Simulation summary

At the MS-B86bl level, YAu2Mg2 (I4/mmm) shows a ΔE_f of -0.69 eV/atom.
According to DFT-LDA, Cs2LiBiCl6 (Fm-3m) has a ΔE_f of -1.82 eV/atom.
At the r2SCAN meta-GGA level, RhPtAl2 (Fm-3m) shows a ΔE_f of -1.05 eV/atom.
In the lab, FeAl (Pm-3m) shows a formation enthalpy of -50 kJ/mol (thermochemical measurement). At the RPA@PBEsol level, FeAl (Pm-3m) (remark: doubtful: it includes the strain energy of another functional's geometry) shows a ΔE_f of -0.26 eV/atom.
At the SevenNet-0 (machine-learned potential) level, Na3TaSe4 (I-42m) shows a ΔE_f of -0.95 eV/atom.
According to mBEEF, ScFeO3 (Amm2) (remark: not the ground state) has a ΔE_f of -2.69 eV/atom.
At the WC level, Nb3Ru (Immm) shows a ΔE_f of -0.20 eV/atom.
At the DFT (PBEsol) level, InAlB2Sb4 (Pmm2) shows a ΔE_f of 0.35 eV/atom.
According to vdW-DF, MgVPO2F8 (Cm) has a ΔE_f of -2.89 eV/atom.
According to r²SCAN+D3(BJ), ZrTiS6 (Pm) has a ΔE_f of -1.37 eV/atom.
At the rev-vdW-DF2 level, Ti2CuAl5 (Cmmm) shows a ΔE_f of -0.43 eV/atom.
According to r2SCAN meta-GGA, TaCuGeSi (P4/nmm) has a ΔE_f of -0.24 eV/atom.
According to optB88-vdW, Y2RuNiZn (Imm2) (remark: doubtful: it includes the strain energy of another functional's geometry) has a ΔE_f of -0.49 eV/atom.
At the vdW-DF level, ReMo2S4SeTe (Cm) (remark: doubtful: it includes the strain energy of another functional's geometry) shows a ΔE_f of -0.57 eV/atom.
At the r²SCAN+rVV10 level, Na2LiSbS4 (P-42m) shows a ΔE_f of -0.90 eV/atom.
At the HSE06 hybrid DFT level, RuPt3 (I4/mmm) shows a ΔE_f of 0.02 eV/atom.